DFT results

According to PBEsol, CdPbSeTe [P3m1] (remark: doubtful) has a unit-cell edge length c of 7.825 Å.
At the PBE level, YNbC2 [R-3m] shows a D(EF) of 0.173 states/eV per atom and an average Fermi velocity of 5.041 10⁵ m/s.
At the PET-OMat-S (machine-learned potential) level, ZrMoN2 [R-3m] (+4.5% shear strain between [0001] and [11-20]) shows an E(ε) − E(0) of 13.17 meV atom⁻¹ and a shear component of the stress tensor of 8.420 GPa.
According to MACE-MPA-0 (machine-learned potential), Sr2ZrSnO6 [Pmm2] has a formation energy from the elements of -2.85 eV/atom.
According to r²SCAN, Ga2NSb [Cm] has a density of electronic states g(E) within roughly 0.4 eV on either side of the Fermi level of 0.163 states/eV per atom.
At the PET-OMAD-S (machine-learned potential) level, Cd2SSe [Cm] shows an E_rel (reference: Cm ordering, 44% unlike pairs) of 1.481 meV atom⁻¹.
According to HSE06@PBE, cubic barium metastannate [Pm-3m] (-1% uniaxial strain along [001]) has a calculated energy band gap of 2.57 eV. As measured, unstrained BaSnO3 (cubic perovskite, Pm-3m) has a band gap of 2.99 eV (single crystal, 300 K, optical absorption).
At the MACE-MPA-0 (machine-learned potential) level, Ga2AlP3 [I-4m2] (+0.5% uniaxial strain along [100]) shows an E(ε) − E(0) of 0.184 meV atom⁻¹ and a σ_uniaxial (tensile > 0) of 0.567 GPa.